Simulation summary

1. CSe2 (space group Cmce), at 1 GPa: r2SCAN+D3(BJ) volume 26 Å3/atom
2. tetragonal Y3PtAg2 (space group P4/mmm): r2SCAN density 8.182 g/cm³, average distance from each atom to its closest neighbor 3.064 angstrom, unit cell dimension a 3.556 angstrom, c-axis lattice parameter 10.88 angstrom, Pt-site bond length averaged over the 8 nearest neighbours 3.016 angstrom
3. triclinic Mg2Zn3S2O3 (space group P1): mBJ theoretical minimum vertical band gap 3.423 eV
4. hexagonal CeNi2Al3 (space group P6/mmm): LDA+SOC density of electronic states g(E) within roughly 0.2 eV on either side of the Fermi level 1.131 states/eV per atom
5. orthorhombic PrLuSe3 (space group Cmcm): HSE06 maximum site-projected spin moment 1.915 μ_B
6. monoclinic C2I4O2Pt2 (space group C2/c), -1.6% equibiaxial strain in (010): rev-vdW-DF2 (remark: doubtful) conduction-band effective mass 2.18 m0
7. In2Al5As4P3 (space group R3m), at 2 GPa: HSE06 unit cell dimension a 3.999 angstrom, c-axis lattice parameter 68.81 angstrom, density 3.957 g/cm³, average distance from each atom to its closest neighbor 2.431 angstrom, minimum first-shell distance around Al 2.354 angstrom, maximum distance from Al to its first-shell neighbors 2.446 angstrom
8. gamma′-tetracobalt nitride: r2SCAN+SOC density of electronic states g(E) within roughly 0.2 eV on either side of the Fermi level 0.996 states/eV per atom, maximum site-projected spin moment 2.084 μ_B, largest magnitude of the atomic orbital moment μ_L 0.078 μ_B [experimental value: Co4N (Pm-3m): ordered moment = 1.48 μB (film, for Co, 300 K, XMCD)]
9. monoclinic Bi3SbV4O16 (space group P2), -0.8% equibiaxial strain in (100): r2SCAN E(ε) − E(0) 0.901 meV per atom, mean in-plane stress (negative in compression) -1.048 GPa
10. monoclinic Sr3MoS6 (space group P21/c): r2SCAN m_h* (harmonic average over directions) 0.404 m0
11. rhombohedral NaAg2AlCl6 (space group R3), (10-10) in-plane biaxial strain of +2.4%, no out-of-plane cell relaxation: HSE06 theoretical bandgap energy 4.2 eV
12. monoclinic Ga6PAs5 (space group Cm), -3% equibiaxial strain in (010): r2SCAN E(ε) − E(0) 22.32 meV per atom, mean in-plane stress (negative in compression) -5.388 GPa
13. rhombohedral cesium tin fluoride (space group R3c): PBEsol theoretical bandgap energy 3.4 eV
14. monoclinic In2GaAs3 (space group C2/m), 2 GPa: HSE06 density of electronic states g(E) within roughly 0.4 eV on either side of the Fermi level 0.248 states/eV per atom
15. cubic HfPo (space group Fm-3m): PBEsol+SOC (remark: doubtful) average electron speed at the Fermi level 4.692 10⁵ m/s
16. rhombohedral Li3SbSSe3 (space group R3m): r2SCAN volume 31 Å3/atom